First-principles data

Crystal & Symmetry & System & expt. & Method & Remark & Result \\
\hline
BaLaMgRuO6 & Cm & (112) surface & - & DFT-r2SCAN & - & E$_{surf}$ 1.29 J m-2 \\
VMg$_2$F$_6$ & P4$_2$/mnm & - & - & DFT-HSE06 & without scattering by spins & lattice contribution to the a-axis thermal conductivity at 300 K (HSE06 + BTE) 12.18 W m-1 K-1; HSE06-BTE κ$_l$ ∥ b at 300 K 12.18 W m-1 K-1; κ$_L$,c (300 K, BTE, HSE06) 16.43 W m-1 K-1; average isotopically pure lattice thermal conductivity at 300 K (BTE, HSE06) 13.74 W m-1 K-1; lattice thermal conductivity along the most conductive direction at 300 K from the Boltzmann transport equation with HSE06 16.43 W m-1 K-1 \\
Ti$_2$In$_2$O$_7$ & C2/m & (010) face & - & DFT-r2SCAN & - & E$_{surf}$ 1.17 J m-2 \\
In$_7$Ni$_2$La$_3$ & Cmmm & - & - & a learned potential, harmonic, on a structure that the potential relaxed and DFT didn't & - & MLIP-predicted lowest ω$_{opt}$(Γ) (< 0 if imaginary) 33 cm-1; ω$_{max}$(Γ) (MLIP, no LO-TO splitting) 222 cm-1; minimum phonon frequency over cell-doubling q-points with a machine-learned interatomic potential (negative values denote imaginary frequencies) 20 cm-1; MLIP minimum phonon frequency ω$_{min}$ (negative if imaginary, otherwise 0) 0 cm-1; highest phonon wavenumber calculated with a machine-learning force field 233 cm-1; ⟨ω$_{ph}$⟩ (ML potential) 113 cm-1 \\
Cu5O2(AsO4)2 & P-1 & - & - & Boltzmann equation in r²SCAN+U & without scattering by spins & ratio of κ$_{ph}$ along the most conductive direction to that along the least conductive (300 K, Boltzmann equation, r²SCAN+U) 2.81; r2SCAN+U BTE phonon thermal conductivity κ$_{ph}$ in the direction of poorest heat conduction at 300 K 1.51 W m-1 K-1; Tr(κ$_{ph}$)/3 at 300 K from the phonon Boltzmann equation at the r2SCAN+U level 2.81 W m-1 K-1; orientationally averaged lattice contribution to the thermal conductivity for a crystallite size of 50 nm at 300 K (DFT+U, r2SCAN functional) 1.9 W m-1 K-1 \\
pyrochlore lanthanum cerate & - & - & - & HSE06, with a core hole & - & HSE06 site-to-site O 1s BE range (max − min) 0.11 eV \\
AlMg$_2$CuSe$_4$ & I$\bar{4}$2m & - & - & an optimally tuned hybrid (PBE-based) & - & tuned SR EXX fraction 28.0 %; ⟨r²⟩ − ⟨r⟩² of the Wannier function used for tuning 4.34 Å² \\
Cu$_3$SiSe$_4$ & I$\bar{4}$2m & - & - & DFT-r2SCAN & - & electron–phonon coupling constant times mean square phonon energy (r2SCAN, including any spin–orbit correction) 117 meV²; α²F-weighted log-average phonon energy from r2SCAN, including any correction for SOC 12.8 meV \\
HfMn6Sn6 & P6/mmm & - & - & DFT-r2SCAN & - & mean atomic volume 18.7 A^3/atom \\
CdCu$_2$SiTe$_2$S$_2$ & C2 & - & - & an optimally tuned hybrid with spin-orbit coupling & - & calculated VBM–CBM gap 1.76 eV \\
La3Rh4P4 & Immm & (103) surface & - & DFT-r2SCAN & - & work function 2.92 eV \\
NbCsB$_2$O$_6$ & Pmn2$_1$ & - & - & DFT-r2SCAN & - & shear elastic modulus 27 GPa; Young's modulus of elasticity 71 GPa \\
Zn$_5$Dy$_4$Ca & P4/mmm & - & - & isotropic Eliashberg theory in PBEsol & - & isotropic Eliashberg T$_c$ 2.7 K \\
A15 GaNb$_3$ & - & wavelength: 520, thickness: 10 & - & r²SCAN, from the optical spectrum & - & free-carrier plasma frequency ω$_p$ 4.57 eV \\
Ca2SiSe4 & Pnma & - & - & HSE06, of the electrons alone, at long wavelengths & - & birefringence magnitude 0.091; refraction index 2.123 \\
zircon (ZrSiO$_4$) & - & - & - & PBE0 & - & net magnetization 0.00 μ_B/atom \\
SiTeS & P2$_1$/c & - & - & DFT-HSE06 & - & calculated minimum direct energy gap 2.75 eV \\
Bi$_2$BaO$_6$ & P$\bar{3}$1m & - & - & DFT-r2SCAN & - & E$_{form}$ -1.49 eV atom⁻¹ \\
Bi3AlO6 & Cmc2_1 & - & - & r²SCANh & - & E$_{form}$ -1.68 eV atom⁻¹ \\
Ga3AlN4 & Pmn21 & temperature: 300 & - & DFT-r2SCAN & - & lattice thermal conductivity along the most conductive direction at 300 K (BTE, r2SCAN) 137.04 W m-1 K-1; lattice contribution to the thermal conductivity at 300 K (directional average, single isotope per element, r2SCAN + BTE) 142.73 W m-1 K-1; 4-phonon to total scattering rate ratio for heat-carrying modes (phonon BTE, r2SCAN, 300 K) 3.0 %; mean free path above which phonons carry half of the heat at 300 K (Boltzmann transport, r²SCAN) 651.3 nm; lattice thermal conductivity along the a axis at 300 K from the Boltzmann transport equation with r2SCAN 132.35 W m-1 K-1; b-axis κ$_l$ at T = 300 K obtained by solving the BTE with the r²SCAN functional 129.87 W m-1 K-1 \\
Sc$_2$YN$_3$ & P$\bar{3}$m1 & - & - & perturbation theory (r²SCAN) & - & electronic contribution to the dielectric constant as entered in AMSET 10.2 \\
EuLi$_2$SiTe$_4$ & I$\bar{4}$2m & - & - & DFT-r2SCAN & without scattering by spins & lattice thermal conductivity along the a axis at 300 K from the Boltzmann transport equation with r2SCAN 1.21 W m-1 K-1; b-axis κ$_l$ at T = 300 K obtained by solving the BTE with the r²SCAN functional 1.21 W m-1 K-1; κ$_{ph}$ ∥ c (300 K, BTE, r2SCAN) 1.00 W m-1 K-1; lattice contribution to the thermal conductivity at 300 K (directional average, single isotope per element, r2SCAN + BTE) 1.17 W m-1 K-1; lattice thermal conductivity along the most conductive direction at 300 K (BTE, r2SCAN) 1.21 W m-1 K-1 \\
InNb$_5$ & Cmmm & - & - & DFT-r2SCAN & - & E$_{form}$ -0.05 eV atom⁻¹ \\
CuPN2 & I-42d & - & - & r²SCAN's bands fitted to HSE06's (with spin-orbit coupling) & - & electronic band gap used (HSE06 hybrid functional, spin-orbit effects included) 3.32 eV \\
Ga$_3$CuP$_2$Se$_2$ & P$\bar{4}$m2 & temperature: 600, bands: hse06, carriers: holes, doping: 19 & - & strained cells' levels (r²SCAN, without spin-orbit coupling) & - & hole deformation potential 1.8 eV \\
Sr$_4$NaGe$_3$ & I4/mcm & - & - & DFT-r2SCAN & - & mean atomic volume 32.0 A^3/atom \\
Ti3Ni2Zn3 & R-3m & spin-orbit: if heavy & - & anisotropic Eliashberg theory in r²SCAN & - & anisotropic Eliashberg Tc with the r2SCAN functional (incl. SOC correction, if any) 0.0 K \\
GaCuSr$_2$O$_3$S & P4/nmm & - & band gap 2.43 eV (powder, diffuse reflectance) & DFT-HSE06 & - & calculated VBM–CBM gap 2.18 eV \\
Ca$_5$Sb$_2$Te$_2$ & Cmce & - & - & DFT-HSE06 & - & calculated VBM–CBM gap 1.32 eV \\
Ti$_3$Pb$_2$O$_8$ & C2/m & - & - & r²SCAN+rVV10 & - & shear elastic modulus 41 GPa; Young's modulus of elasticity 107 GPa \\
Ca$_2$PF & Pmmn & - & - & DFT-r2SCAN & - & mean atomic volume 21.2 A^3/atom \\
Cu3Au-type Cu$_3$Pd & - & - & - & DFT-r2SCAN & - & E$_{form}$ -0.10 eV atom⁻¹ \\